formula & symmetry & case & experiment & theory & remark & result \\
\hline
ZnS3 & P-4m2 & - & - & DFT (PBE) & - & heat of formation 0.0 eV per atom \\
TlAlSiO4 & P6_3 & - & - & HSE06@PBE & - & calculated direct band gap 5.750 eV \\
coesite (silica) & - & biaxially strained by -1.5% in the (001) plane & unstrained SiO2 (rutile (stishovite), P42/mnm): highest zone-centre phonon 967 cm⁻¹ (Raman scattering) & Vashishta (force field) & without LO-TO splitting & ω_max(Γ) 582 cm⁻¹ \\
LiMo3S6 & P-3m1 & on the lattice of LiMo3Se6 & - & DFT-LDA & - & electronic density of states near the Fermi level (within about 0.2 eV) 0.615 states/eV per atom \\
lithium niobate & Amm2 & - & LiNbO3 (R3c): volume 10.62 Å³/atom (293 K, diffraction) & DFT (PBEsol) & - & cell volume per atom 12 Å3/atom \\
PbBi2Se4 (lead bismuth selenide) & - & isolated sheet & - & WC & - & ionization potential (IP) 6.1 eV \\
CsNa2NiF5 (cesium sodium nickel fluoride) & P4/mbm & - & - & PBE+U & - & a 6.980 angstrom; c lattice constant 5.969 angstrom \\
Ag6SiCrO8 & R3 & - & - & DFT (PBE) & - & heat of formation -1.0 eV per atom \\
VSnSe4 & P2/m & - & - & HSE06 hybrid DFT & - & calculated band gap 0.0 eV \\
sodium niobate & R3m & +0.8% uniaxial strain parallel to [0001] & unstrained NaNbO3 (Pbcm): volume 11.89 Å³/atom (diffraction) & DFT (PBEsol) & - & cell volume per atom 12 Å3/atom \\
SnGeO4 & Cmmm & +0.5% biaxial strain in the (001) plane & - & DFT (PBEsol) & - & lowest zone-center optical phonon frequency (negative if imaginary) 119.6 cm⁻¹ \\
rock-salt cesium iodide & - & +3% biaxial (001) strain at constant perpendicular cell length & - & PBE+D3(BJ) & - & lowest zone-center optical phonon frequency (negative if imaginary) 50.30 cm⁻¹ \\